Calculations on NbWO4 [I41md] with HSE06 hybrid DFT yield a calculated band gap of 0.0 eV.
With r2SCAN+rVV10, we obtain for Ru3Se5F2 [Pca21] a density of 7.33 g/cm³, an energy above competing phases of 125 meV/atom and a cohesive energy of 4.31 eV/atom.
As measured, MnCuSb (F-43m) has a bulk modulus of 58.2 GPa (powder, synchrotron XRD in a diamond anvil cell). Calculations on half-Heusler MnCuSb with r2SCAN meta-GGA yield a bulk modulus of 84 GPa.
With r2SCAN meta-GGA, we obtain for Mg2Sc3ZrON5 [Pm] a net moment of 0.0 μB per atom.
Calculations on NaMnRuF6 [P42nm] with r2SCANh yield a largest atomic moment of 4.23 μB, a magnetisation of 0.00 T and a lead of parallel spins over the best other order of -1 meV per magnetic atom.
Calculations on Ba4CuN3 [P2/m] with r2SCAN+rVV10 yield an energy of formation of -0.6 eV per atom.
Calculations on LaCoNi4 [P6/mmm] (double counting: fixed, kelvin: 600) with PBEsol+DMFT at 600 K with a fixed double counting yield a magnetic ions' share of the states at the poorer edge of the gap by DMFT, taken as 0 if there is no gap or a wide band sets it of 0.00 %.
Calculations on NaBa2BrO6 [Fm-3m] with r2SCAN meta-GGA yield a volume of 14 Å³ per atom.
With r2SCAN+rVV10, we obtain for AuTaO4 [P21/c] a volume of 12 Å³ per atom.
Calculations on TiMnRu2Si2 [P-3m1] with DFT (PBEsol) yield a density of 8.10 g/cm³, an energy above competing phases of 61 meV/atom and a states at Fermi level of 0.50 per eV per atom.
Calculations on Al4O5 [P21/c] with r2SCAN meta-GGA yield an energy of formation of -3.0 eV per atom.
Calculations on FeCoAl3 [P2/m] with r2SCAN meta-GGA (remark: the magnetic order is undecided) yield a net moment of 0.4 μB per atom.
With r2SCAN fit to orders, we obtain for MnTiO4 [I41md] (transition: Néel) a Curie-Weiss temperature by the fit to orders of -89 K.
Calculations on Cr2TeSe [P-6m2] with r2SCAN meta-GGA yield a shear modulus of 19 GPa and a Young's modulus of 53 GPa.
Calculations on LiV3Se4 [P-43m] with r2SCAN meta-GGA yield a net moment of 1.0 μB per atom.
Calculations on TiTa3O8 [Immm] with DFT (PBEsol) yield a bulk modulus of 241 GPa.